- GdCr3(BO3)4 (space group R32): r2SCAN+U and HSE06 ε∞ 3.72, ionic part of the relative permittivity 6.79, n 1.93, birefringence Δn 0.089, optical reflectivity at photon energies below Eg 0.101, electronic polarizability 22.2 Å³ per formula unit
- Ru2CaAs2 (space group I4/mmm), electron carriers: r2SCAN+SOC (remark: The undoped crystal's own electrons and holes change the coefficient by 10 μV/K or more up to 10²¹ per cm³ at 300 K, up to 10²¹ at 600 K and up to 10²¹ at 900 K, and the second set's often at heavier doping and lower temperature too. Those values hang on the overlap, and on giving electrons and holes the same relaxation time. r2SCAN can close a real gap. HSE06 gives these bands no gap) absolute Seebeck coefficient S(T = 300 K) at doping level N = 1e+18 cm⁻³ -2 μV/K, absolute Seebeck coefficient S(T = 300 K) at doping level N = 1e+19 cm⁻³ -2 μV/K, absolute Seebeck coefficient S(T = 300 K) at doping level N = 1e+20 cm⁻³ -1 μV/K, absolute Seebeck coefficient S(T = 300 K) at doping level N = 1e+21 cm⁻³ -1 μV/K
- Ge3Si2O25P6 (space group P-31c), electron carriers: r2SCAN+SOC absolute Seebeck coefficient S(T = 300 K) at doping level N = 1e+18 cm⁻³ -436 μV/K, absolute Seebeck coefficient S(T = 300 K) at doping level N = 1e+19 cm⁻³ -243 μV/K, absolute Seebeck coefficient S(T = 300 K) at doping level N = 1e+20 cm⁻³ -93 μV/K, absolute Seebeck coefficient S(T = 300 K) at doping level N = 1e+21 cm⁻³ -17 μV/K
- BeZnS2 (space group Pmn21): r2SCAN rms displacement of S along the a axis at 298 K 0.080 Å, rms displacement u_rms of S along [010] at T = 298 K 0.078 Å, √⟨u_c²⟩ of S at 298 K 0.080 Å
- Na2B2Se7 (space group C2/c): r2SCAN (remark: without LO-TO splitting) highest Γ-point phonon frequency 678 cm⁻¹
- PbBaF6 (space group R-3): r2SCAN volume 15.1 Å3/atom; vs measured: PbBaF6 (R-3m): volume = 15.08 Å³/atom (diffraction)
- LaKS2 (space group R-3m), electron carriers: r2SCAN+SOC absolute Seebeck coefficient S(T = 300 K) at doping level N = 1e+18 cm⁻³ -557 μV/K, absolute Seebeck coefficient S(T = 300 K) at doping level N = 1e+19 cm⁻³ -360 μV/K, absolute Seebeck coefficient S(T = 300 K) at doping level N = 1e+20 cm⁻³ -174 μV/K, absolute Seebeck coefficient S(T = 300 K) at doping level N = 1e+21 cm⁻³ -50 μV/K
- La2CoCrO6 (space group P21/c): r2SCAN+U rms displacement of La along the a axis at 298 K 0.066 Å, rms displacement u_rms of La along [010] at T = 298 K 0.069 Å, √⟨u_c²⟩ of La at 298 K 0.066 Å, rms displacement of Co along the a axis at 298 K 0.051 Å, rms displacement u_rms of Co along [010] at T = 298 K 0.051 Å, √⟨u_c²⟩ of Co at 298 K 0.051 Å